{"formula": "Re2SSeTe2", "sg": "P-1", "case": "sheet, 1 layer", "xc": "LDA", "electron affinity [eV]": 4.16}
{"formula": "Sr4IrPd", "sg": "C2/c", "case": "(001) surface, 6.4 Å film", "xc": "MS-B86bl", "remark": "doubtful: it includes the strain energy of another functional's geometry", "surface energy [J/m2]": 0.25}
{"formula": "In3Ga2Sb5", "sg": "I-4m2", "case": "(100) surface, 9.0 Å film", "xc": "HSE06", "ionization energy [eV]": 4.84}
{"formula": "Rh5Si3", "sg": "Pbam", "xc": "WC", "density of states within about 0.4 eV of the Fermi level [states/eV per atom]": 0.474}
{"formula": "Cu5Ru", "sg": "C2/m", "case": "(100)-oriented surface, 3.8 Å slab", "xc": "HSE06", "remark": "doubtful", "work function [eV]": 4.62}
{"formula": "MoSc3N4", "sg": "P2/c", "case": "substitutional B impurity at the N site (B_N) (next to 1 Mo and 5 Sc), 1 out of 16", "xc": "LDA", "density of states within about 0.4 eV of the Fermi level [states/eV per atom]": 0.223}
{"formula": "CuAuBa2", "sg": "Pmc2_1", "xc": "optPBE-vdW", "density of states within about 0.4 eV of the Fermi level [states/eV per atom]": 0.676}
{"formula": "AuMn3Ta2", "sg": "P6_3/mmc", "xc": "r2SCAN", "lattice constant a [Å]": 4.816, "lattice constant c [Å]": 8.313, "density [g/cm³]": 14.39, "mean distance to the nearest neighbour [Å]": 2.472, "mean distance from Au to its 12 nearest neighbours [Å]": 2.707}
{"formula": "Au2AsPO8", "sg": "C2", "xc": "HSE06", "theoretical band gap [eV]": 3.63}
{"formula": "IrPbNaH6", "sg": "F-43m", "xc": "HSE06", "theoretical smallest direct gap [eV]": 2.966}
{"formula": "tetradymite-type Bi2Se2Te", "case": "substitutional Br impurity at the Te site (Br_Te), 1 out of 7", "measured": "undoped Bi2Se2Te (alloy, R-3m): band gap 0.25 eV (ARPES at 10-80 K)", "xc": "HSE06+D3(BJ)", "remark": "doubtful: the k-mesh, or the interpolation on it, may be too coarse", "theoretical widest gap near the Fermi level [eV]": 0.916}
{"formula": "NiHf2", "sg": "I4/mcm", "xc": "PBEsol+DMFT", "largest lasting moment of a d shell in the paramagnet [μB]": 0.035, "largest instantaneous moment of a d shell [μB]": 1.043, "mass enhancement of the quasiparticles": 1.046}
{"formula": "TiCo2Al5", "sg": "I4/mmm", "xc": "HSE12s", "density of states within about 0.4 eV of the Fermi level [states/eV per atom]": 0.242}
{"formula": "GaFe3", "sg": "Pm-3n", "case": "substitutional Co impurity at the Fe site (Co_Fe), 1 out of 24", "xc": "r2SCAN", "substitution energy [eV]": -0.18}
{"formula": "Co2BaF6", "sg": "P-31m", "case": "(11-20)-oriented surface, 5.3 Å slab", "xc": "HSE06", "mean distance to the nearest neighbour [Å]": 2.021, "distance between the film's outermost nuclei [Å]": 4.337, "shortest distance between two atoms [Å]": 1.889}
{"formula": "lead metastannate", "sg": "C2/m", "measured": "PbSnO3 (Fd-3m): volume 15.39 Å³/atom (diffraction)", "xc": "PBEsol", "volume [Å³/atom]": 15.4}
{"formula": "ZnN2H4Te", "sg": "P2_1", "case": "neutral H vacancy defect (Vac_H) (site 3 of 4), 32-atom simulation cell", "xc": "r2SCAN", "theoretical gap between filled and empty levels [eV]": 1.084}
{"formula": "Pt8Sc4Y3La", "sg": "I4/mmm", "xc": "r2SCAN", "volume [Å³/atom]": 19.8}
{"formula": "ruthenium monoboride", "sg": "P-6m2", "case": "substitutional N impurity at the B site (N_B), N doping level: 5.56%", "xc": "PBEsol", "density of states within about 0.4 eV of the Fermi level [states/eV per atom]": 0.306}
{"formula": "Al3AuLa3Si2", "sg": "P31m", "case": "neutral Al antisite on the Si site (Al_Si), 27-atom simulation cell", "xc": "rev-vdW-DF2", "density of states within about 0.4 eV of the Fermi level [states/eV per atom]": 0.469}
{"formula": "Co2Ti2Y", "sg": "I4/mmm", "case": "(100)-oriented surface, 12.3 Å slab", "xc": "PBEsol", "density of states within about 0.2 eV of the Fermi level [states/eV per atom]": 1.064}
{"formula": "Ir2Mo", "sg": "Pnma", "case": "substitutional Ag impurity at the Ir site (Ag_Ir) (site 2 of 2), 1 out of 16", "xc": "vdW-DF2", "density of states within about 0.4 eV of the Fermi level [states/eV per atom]": 0.660}
{"formula": "SnAuAgSrS4", "sg": "C2", "xc": "BEEF-vdW", "hole mass (harmonic mean over directions) [m_e]": 0.605}
{"formula": "In2Ti6N", "sg": "P-3m1", "case": "neutral interstitial O atom (O_i), 27-atom cell, chemical potentials of the pure elements", "xc": "MACE-MPA-0 (machine-learned potential)", "formation energy [eV]": -3.91}